First-principles data

Crystal & Symmetry & Functional & Result & experimental value \\
\hline
LaSI & Pbca & HSE06+D3 & HSE06 maximum zone-center phonon frequency without the non-analytical term correction 320 1/cm; Raman scattering efficiency of the strongest peak above 50 cm⁻¹ (HSE06) 198.5 10⁻⁹ per cm and steradian; strongest-peak-to-total Raman area ratio A_peak/A_total (HSE06) 25 %; total Raman scattering efficiency above 50 cm⁻¹ (HSE06, LO modes excluded) 794.7 10⁻⁹ per cm and steradian; HSE06 Raman shift of the most intense line 196 1/cm & - \\
Ca3V2O8 & Cmce & DFT-HSE06 & HSE06 maximum zone-center phonon frequency without the non-analytical term correction 907 1/cm; Raman scattering efficiency of the strongest peak above 50 cm⁻¹ (HSE06) 117.4 10⁻⁹ per cm and steradian; total Raman scattering efficiency above 50 cm⁻¹ (HSE06, LO modes excluded) 408.1 10⁻⁹ per cm and steradian; strongest-peak-to-total Raman area ratio A_peak/A_total (HSE06) 29 % & - \\
Mn3WO6 & R-3 & DFT-HSE06 & HSE06 maximum zone-center phonon frequency without the non-analytical term correction 831 1/cm; integrated molar absorption coefficient of the strongest IR line at the HSE06 level 2137 km/mol per formula unit; total IR intensity per unit volume (HSE06) 92.58 km/mol per Å³; HSE06 intensity of the strongest IR band as a share of the total IR intensity 19 % & - \\
zinc-blende GeSi & F-43m & DFT-HSE06 & HSE06 maximum zone-center phonon frequency without the non-analytical term correction 423 1/cm; integrated molar absorption coefficient of the strongest IR line at the HSE06 level 1 km/mol per formula unit; total IR intensity per unit volume (HSE06) 0.02 km/mol per Å³; HSE06 intensity of the strongest IR band as a share of the total IR intensity 100 %; strongest IR-active phonon frequency from the HSE06 hybrid functional 423 1/cm & Si0.5Ge0.5 (diamond-type random alloy, Fd-3m): highest zone-centre phonon = 490 cm⁻¹ (film, 300 K, Raman scattering) \\
CuAu-ordered GaAlAs2 & - & DFT-HSE06 & HSE06 maximum zone-center phonon frequency without the non-analytical term correction 377 1/cm; integrated molar absorption coefficient of the strongest IR line at the HSE06 level 496 km/mol per formula unit; total IR intensity per unit volume (HSE06) 11.50 km/mol per Å³; HSE06 intensity of the strongest IR band as a share of the total IR intensity 47 %; strongest IR-active phonon frequency from the HSE06 hybrid functional 357 1/cm & - \\
SnS & Cmc21 & HSE06+D3 & HSE06 maximum zone-center phonon frequency without the non-analytical term correction 247 1/cm; HSE06 intensity of the strongest IR band as a share of the total IR intensity 36 %; integrated molar absorption coefficient of the strongest IR line at the HSE06 level 661 km/mol per formula unit; total IR intensity per unit volume (HSE06) 40.08 km/mol per Å³; strongest IR-active phonon frequency from the HSE06 hybrid functional 153 1/cm & - \\
Ba2HgO3 & R-3m & DFT-HSE06 & HSE06 maximum zone-center phonon frequency without the non-analytical term correction 664 1/cm; Raman scattering efficiency of the strongest peak above 50 cm⁻¹ (HSE06) 301.5 10⁻⁹ per cm and steradian; total Raman scattering efficiency above 50 cm⁻¹ (HSE06, LO modes excluded) 598.5 10⁻⁹ per cm and steradian; strongest-peak-to-total Raman area ratio A_peak/A_total (HSE06) 50 % & - \\
SrPa2O6 & P-3m1 & DFT-HSE06 & HSE06 maximum zone-center phonon frequency without the non-analytical term correction 749 1/cm; integrated molar absorption coefficient of the strongest IR line at the HSE06 level 5390 km/mol per formula unit; total IR intensity per unit volume (HSE06) 74.75 km/mol per Å³; HSE06 intensity of the strongest IR band as a share of the total IR intensity 58 %; strongest IR-active phonon frequency from the HSE06 hybrid functional 272 1/cm & - \\
BaCaTi2O6 & Amm2 & DFT-HSE06 & HSE06 maximum zone-center phonon frequency without the non-analytical term correction 831 1/cm; integrated molar absorption coefficient of the strongest IR line at the HSE06 level 3186 km/mol per formula unit; total IR intensity per unit volume (HSE06) 106.40 km/mol per Å³; HSE06 intensity of the strongest IR band as a share of the total IR intensity 23 %; strongest IR-active phonon frequency from the HSE06 hybrid functional 249 1/cm & - \\
alpha-HgS & - & HSE06+D3 & HSE06 maximum zone-center phonon frequency without the non-analytical term correction 350 1/cm; HSE06 intensity of the strongest IR band as a share of the total IR intensity 27 %; integrated molar absorption coefficient of the strongest IR line at the HSE06 level 131 km/mol per formula unit; total IR intensity per unit volume (HSE06) 10.70 km/mol per Å³ & highest zone-centre phonon = 342 cm⁻¹ (Raman and infrared spectroscopy) \\
CoTi2O5 & Cmcm & DFT-HSE06 & HSE06 maximum zone-center phonon frequency without the non-analytical term correction 793 1/cm; integrated molar absorption coefficient of the strongest IR line at the HSE06 level 2828 km/mol per formula unit; total IR intensity per unit volume (HSE06) 124.82 km/mol per Å³; HSE06 intensity of the strongest IR band as a share of the total IR intensity 25 %; strongest IR-active phonon frequency from the HSE06 hybrid functional 384 1/cm & - \\
BaAg2SiSe4 & I-42m & DFT-HSE06 & HSE06 maximum zone-center phonon frequency without the non-analytical term correction 419 1/cm; integrated molar absorption coefficient of the strongest IR line at the HSE06 level 658 km/mol per formula unit; total IR intensity per unit volume (HSE06) 7.55 km/mol per Å³; HSE06 intensity of the strongest IR band as a share of the total IR intensity 41 %; strongest IR-active phonon frequency from the HSE06 hybrid functional 419 1/cm & - \\